Simulation summary

According to r²SCAN+rVV10, ZrCu<sub>3</sub>NaS<sub>4</sub> (P-43m, cubic) has a computed band gap of 1.88 eV. According to HSE06 hybrid DFT, vacancy-ordered double perovskite cesium hexabromozirconate (Fm-3m, cubic) has a computed band gap of 3.92 eV. In experiments on Cs2ZrBr6 (Fm-3m), the optical gap is 3.76 eV (nanostructure, UV-visible absorption onset). At the HSE06 hybrid DFT level, SnLa<sub>2</sub>O<sub>2</sub>S<sub>3</sub> (Pnma, orthorhombic) shows a computed band gap of 2.84 eV. At the HSE06 hybrid DFT level, Ba2MgF6 (I4/mmm) shows a computed band gap of 9.00 eV. At the HSE06 hybrid DFT level, TlKRb<sub>2</sub>Te<sub>4</sub> (Pm, monoclinic) shows a computed band gap of 1.42 eV. According to DD-RSH-CAM with spin-orbit coupling, BiRbSe<sub>2</sub> (R-3m, rhombohedral) has a computed band gap of 1.38 eV. According to r2SCAN meta-GGA, Be<sub>12</sub>Mo (I4/mmm, tetragonal) has a computed band gap of 0.00 eV. As measured, it has a band gap of 0 eV (metallic, no gap). According to HSE06 hybrid DFT, MoV<sub>2</sub>O<sub>8</sub> (P1, triclinic) has a computed band gap of 3.45 eV. According to PBE0, barium fluosilicate (F-43m, cubic) has a computed band gap of 10.77 eV. At the HSE06 hybrid DFT level, Hg<sub>2</sub>CuCsSe<sub>3</sub> (Ama2, orthorhombic) shows a computed band gap of 0.00 eV. According to r²SCAN+rVV10, chromium aluminium carbide MAX phase has a computed band gap of 0.00 eV. In the lab, it shows a band gap of 0 eV (MAX phase, a metal, no gap). According to r2SCAN meta-GGA, Sn<sub>2</sub>SiS<sub>4</sub> (Fd-3m, cubic) has a computed band gap of 0.00 eV. In the lab, Sn2SiS4 (monoclinic, P21/c) shows a band gap of 2.0 eV. According to HSE06 hybrid DFT, Ga<sub>2</sub>BaSe<sub>4</sub> (I422, tetragonal) has a computed band gap of 2.73 eV. According to HSE06 hybrid DFT, Hg<sub>3</sub>AsS<sub>4</sub>Cl (R3m, rhombohedral) has a computed band gap of 2.53 eV. When Hg3AsS4Cl (P63mc) is measured, the optical gap is 2.41 eV (taken as an indirect gap, at room temperature, from a Tauc plot of absorption, on a single crystal). At the HSE06 hybrid DFT level, Bi<sub>2</sub>TlMg<sub>2</sub>Na (P4mm, tetragonal) shows a computed band gap of 0.46 eV. According to DFT (PBE), silicon dicarbodiimide (P-4n2, tetragonal) has a computed band gap of 4.39 eV. At the DFT (PBE) level, zirconium(IV) iodide (P2/m, monoclinic) shows a computed band gap of 0.53 eV. At the r2SCAN meta-GGA level, TaNa<sub>3</sub>Te<sub>4</sub> (P-43m, cubic) shows a computed band gap of 2.20 eV. At the r²SCAN+rVV10 level, MoCr<sub>2</sub>Li<sub>3</sub>O<sub>6</sub> (C2/m, monoclinic) shows a computed band gap of 2.24 eV. According to r²SCAN+rVV10, W<sub>2</sub>NCl<sub>8</sub> (P-1, triclinic) has a computed band gap of 0.41 eV. At the HSE06+D3 level, N3S3Cl3 (R3m) shows a computed band gap of 4.25 eV. According to r²SCAN+U, ReVCl<sub>6</sub> (R-3, rhombohedral) has a computed band gap of 1.16 eV. According to r2SCAN meta-GGA, niobium(III) nitride (I4/m, tetragonal) has a computed band gap of 0.00 eV. When NbN (Fm-3m) is measured, the band gap is 0 eV (a metal, no gap). At the DD-r²SCANH with spin-orbit coupling level, niobium(IV) oxide (I4<sub>1</sub>/a, tetragonal) shows a computed band gap of 1.10 eV. As measured, NbO2 (distorted rutile, body-centred tetragonal, I41/a) has a band gap of 0.85 eV (film, optical absorption).